{"formula": "monoclinic CuF2", "xc": "DFT-PBE", "unit cell dimension a [Å]": 3.448, "b [Å]": 4.614, "lattice parameter c [Å]": 5.363, "lattice angle β [°]": 119.31, "lab value": "a = 3.294, b = 4.568, c = 5.358 Å (4.2 K, neutron powder diffraction, on the paper's own axes)"}
{"formula": "ZnTmCsTe3", "sg": "No. 63", "xc": "r2SCAN+D3", "unit cell dimension a [Å]": 4.344, "b [Å]": 16.810, "lattice parameter c [Å]": 11.511, "lab value": "a = 4.347, b = 16.712, c = 11.516 Å (153 K, diffraction, on the paper's own axes)"}
{"formula": "dolomite CaMgC2O6", "xc": "optB88-vdW", "unit cell dimension a [Å]": 4.832, "lattice parameter c [Å]": 15.916, "lab value": "a = 4.81, c = 16.01 Å (dolomite)"}
{"formula": "C14 Mn2Hf", "xc": "DFT-PBEsol", "unit cell dimension a [Å]": 4.827, "lattice parameter c [Å]": 8.021, "lab value": "a = 4.995, c = 8.213 Å (MgZn2 type, X-ray powder diffraction)"}
{"formula": "iridarsenite (IrAs2)", "xc": "MS2", "unit cell dimension a [Å]": 6.029, "b [Å]": 6.053, "lattice parameter c [Å]": 6.143, "lattice angle β [°]": 113.11, "lab value": "a = 6.055, b = 6.072, c = 6.159 Å (powder, on the paper's own axes)"}
{"formula": "SnCoTi", "sg": "No. 216", "xc": "r2SCAN+D3", "unit cell dimension a [Å]": 5.902, "lab value": "a = 5.997 Å (C1_b half-Heusler, 298 K)"}
{"formula": "alpha-BiB3O6", "sg": "C2", "xc": "PBE+D3", "unit cell dimension a [Å]": 7.124, "b [Å]": 5.090, "lattice parameter c [Å]": 6.572, "lattice angle β [°]": 105.14, "lab value": "a = 7.12, b = 4.995, c = 6.508 Å (four-circle X-ray diffraction, on the paper's own axes)"}
{"formula": "CdCs2Ge3S8", "sg": "No. 19", "xc": "RPBE", "remark": "it relaxed far from the starting structure", "unit cell dimension a [Å]": 7.743, "b [Å]": 14.628, "lattice parameter c [Å]": 17.741, "lab value": "a = 7.419, b = 12.51, c = 17.084 Å (293 K, diffraction, on the paper's own axes)"}
{"formula": "bowieite (Rh2S3)", "xc": "optB88-vdW", "unit cell dimension a [Å]": 8.568, "b [Å]": 6.053, "lattice parameter c [Å]": 6.203, "lab value": "a = 8.462, b = 5.985, c = 6.138 Å (diffraction, on the paper's own axes)"}
{"formula": "BeBr2", "sg": "No. 72", "xc": "RPBE", "remark": "it relaxed far from the starting structure", "unit cell dimension a [Å]": 7.052, "b [Å]": 12.778, "lattice parameter c [Å]": 5.655, "lab value": "a = 5.569, b = 10.405, c = 5.543 Å (diffraction, on the paper's own axes)"}
{"formula": "CrC6O6", "sg": "No. 62", "xc": "DFT-PBE", "unit cell dimension a [Å]": 12.712, "b [Å]": 11.827, "lattice parameter c [Å]": 6.806, "lab value": "a = 11.474, b = 10.894, c = 6.189 Å (11 K, diffraction, on the paper's own axes)"}
{"formula": "antifluorite Li2Te", "xc": "r2SCAN+rVV10", "unit cell dimension a [Å]": 6.481, "lab value": "a = 6.5 Å (fluorite, X-ray diffraction)"}
{"formula": "α-WSi2", "xc": "OFR2", "unit cell dimension a [Å]": 3.207, "lattice parameter c [Å]": 7.798, "lab value": "a = 3.2, c = 7.81 Å (C11b)"}
{"formula": "chalcopyrite ZnSiP2", "sg": "No. 122", "xc": "rev-vdW-DF2", "unit cell dimension a [Å]": 5.394, "lattice parameter c [Å]": 10.504, "lab value": "a = 5.4, c = 10.44 Å"}
{"formula": "siderite (FeCO3)", "sg": "No. 167", "xc": "HSE06+D3", "remark": "D3 may have made this false", "unit cell dimension a [Å]": 4.670, "lattice parameter c [Å]": 15.253, "lab value": "a = 4.691, c = 15.379 Å (calcite type)"}
{"formula": "CoZr2", "sg": "No. 140", "xc": "BEEF-vdW", "unit cell dimension a [Å]": 6.342, "lattice parameter c [Å]": 5.532, "lab value": "a = 6.36, c = 5.514 Å (303 K, powder XRD)"}
{"formula": "RbSn2Br5", "sg": "I4/mcm", "xc": "rVV10", "unit cell dimension a [Å]": 8.451, "lattice parameter c [Å]": 14.481, "lab value": "a = 8.433, c = 14.735 Å (tetragonal, (NH4)Pb2Br5 type, 295 K, neutron powder diffraction)"}
{"formula": "rocksalt CoO", "xc": "DFT-HSE06", "unit cell dimension a [Å]": 4.250, "lab value": "a = 4.26 Å (rock-salt, high and intermediate temperatures, above 284 K)"}
{"formula": "InSmBa2Se5", "sg": "No. 36", "xc": "DFT-PBEsol", "unit cell dimension a [Å]": 4.276, "b [Å]": 18.716, "lattice parameter c [Å]": 13.181, "lab value": "a = 4.287, b = 18.805, c = 13.25 Å (153 K, diffraction, on the paper's own axes)"}
{"formula": "cattierite (CoS2)", "xc": "rev-vdW-DF2", "unit cell dimension a [Å]": 5.480, "lab value": "a = 5.53 Å (cP12)"}
{"formula": "antiferroelectric orthorhombic NbNaO3", "sg": "No. 57", "xc": "r2SCAN+rVV10", "unit cell dimension a [Å]": 5.480, "b [Å]": 5.555, "lattice parameter c [Å]": 15.412, "lab value": "a = 5.506, b = 5.566, c = 15.52 Å (diffraction, on the paper's own axes)"}
{"formula": "Ta2Mn3O8", "sg": "No. 88", "xc": "r2SCANh", "unit cell dimension a [Å]": 11.228, "lattice parameter c [Å]": 9.787, "lab value": "a = 11.273 Å (tetragonal anion-deficient fluorite-related, 300 K, powder neutron diffraction)"}
{"formula": "Bi3TeO9B", "sg": "No. 173", "xc": "PBE0", "unit cell dimension a [Å]": 8.819, "lattice parameter c [Å]": 5.902, "lab value": "a = 8.751, c = 5.898 Å (293 K, diffraction)"}
{"formula": "Nd10OSe14", "sg": "I41/acd", "xc": "SCAN", "unit cell dimension a [Å]": 15.690, "lattice parameter c [Å]": 20.771, "lab value": "a = 15.598, c = 20.629 Å (293 K, diffraction)"}